DFT results

r²SCAN+rVV10 gives Ag2ZnSnTe2S2 [Fmm2] an enthalpy of formation of -0.3 eV/atom.
hybrid DFT (HSE06) gives olivine-type CaYGaO4 [Pnma] a calculated band gap of 5.4 eV.
hybrid DFT (HSE06) predicts that BaLa2ZnS5 [I4/mcm] has a calculated Eg (direct) of 2.30 eV, a calculated electronic band gap Eg with SOC included of 2.29 eV, a mass density of 4.87 g cm⁻³ and an energy above the convex hull of competing phases of 3 meV per atom.
r²SCAN+rVV10 gives monoclinic NbLaO4 a net magnetization of 0.0 μ_B/atom.
the study of adsorption in HSE06+D4 (starting from r²SCAN's structures) predicts that the (103) surface of Rh5BaP2 [No. 71] has a H* adsorption energy ΔE_ads (hybrid DFT, HSE06+D4) of -0.90 eV, a HSE06-D4 adsorption energy of CO of -2.40 eV and an E_ads(H) − E_ads(CO) (HSE06+D4) of 1.50 eV.
r²SCAN+rVV10 predicts that the (100) surface of rock salt CaSe [No. 225] has an IP of 5.0 eV.
r²SCAN+rVV10 gives La4CoCu3 [Pmm2] an enthalpy of formation of -0.1 eV/atom.
hybrid DFT (HSE06) gives HfBa2O4 [No. 139] a calculated band gap of 4.8 eV.
r²SCAN+rVV10 gives Ba2Ge2Te5 [No. 33] a volume per atom of 34 Å³/atom.
hybrid DFT (HSE06) predicts that Ga4SiC4 [No. 186] has a calculated band gap of 1.7 eV.
RPBE gives the (10-11) surface of HfMn6Ge6 [P6/mmm] a workfunction of 4.4 eV.
G₀W₀@r²SCAN (with r²SCAN's spin-orbit coupling added) predicts that Al3Sr3N5 [No. 2] has a smallest direct bandgap in single-shot GW (G₀W₀) with spin–orbit effects of 3.93 eV and a calculated G0W0+SOC direct–fundamental gap difference of 0.19 eV.
DFT (r2SCAN) gives Zn3Pt4Mn [No. 123] a mass density of 14.94 g cm⁻³, an energy above the convex hull of competing phases of 7 meV per atom, a crystal binding energy relative to isolated atoms of 4.45 eV/atom and a density of states at the Fermi level of 0.20 per eV per atom.
r²SCAN+rVV10 predicts that Nb2BC [No. 63] has a volume per atom of 11 Å³/atom.
DFT (r2SCAN) gives Pt31HfS32 [Imm2] a mass density of 10.00 g cm⁻³, an energy above the convex hull of competing phases of 42 meV per atom, a crystal binding energy relative to isolated atoms of 4.89 eV/atom and a density of states at the Fermi level of 0.19 per eV per atom.
r²SCAN+rVV10 predicts that the (001) surface of SnCu2K2Te4 [No. 72] has an E_surf of 0.3 J/m².
DFT (r2SCAN) gives BiAl31 [No. 221] an enthalpy of formation of 0.1 eV/atom.
r²SCAN, against HSE06's band edges gives Mg on Tm's site in BaTm2O4 [Cmcm] (remark: 4f levels left out) a position of the defect's donor level below E_CBM of 3.95 eV.
hybrid DFT (HSE06) predicts that HfIn12Zn11Ag12Se36 [No. 1] has a calculated band gap of 0.5 eV.
DFT (r2SCAN) predicts that LuAP (AlLuO3) has a depth of the electron polaron state below the conduction band minimum of 1.84 eV and a self-trapping energy EST for electrons of 0.50 eV.
r²SCAN+U, at the ground state's structure predicts that Ba3OSe2 [No. 15] has an estimated energy separation from the Ce³⁺ 5d state to the conduction band minimum of 0.56 eV.
Experiment gives ZrNCl (R-3m) a volume of 17.29 Å³/atom (diffraction). r²SCAN+D4 predicts that β-ZrNCl has a volume per atom of 18 Å³/atom.
hybrid DFT (HSE06) predicts that Pd2La2O7 [No. 227] has a calculated band gap of 2.1 eV.
DFT (r2SCAN) gives BiInTi6 [No. 200] an enthalpy of formation of -0.2 eV/atom.
DFT (r2SCAN) gives the (301) surface of Mo4TaSi3 [No. 140] an E_surf of 2.5 J/m².
DFT (r2SCAN) gives the (100) surface of In4SbTe3 [No. 139] a r²SCAN adsorption energy E_ads of molecularly adsorbed H2O of -0.36 eV.
hybrid DFT (HSE06) gives InRbTe2 [No. 140] a net magnetization of 0.0 μ_B/atom.
hybrid DFT (HSE06) predicts that ZrSrO3 [No. 160] has a calculated band gap of 5.0 eV.
DFT (r2SCAN) gives the (100) surface of NaSCN [No. 62] an E_surf of 0.2 J/m².
r²SCAN+rVV10 predicts that MgScAlO4 [R3m] has an average electron effective mass of 2.46 m0.
hybrid DFT (HSE06) gives Bi3SbS6 [No. 11] a volume per atom of 27 Å³/atom.
r²SCAN+rVV10 predicts that the (001) surface of ZnCu2Y2 [No. 71] has a workfunction of 2.6 eV.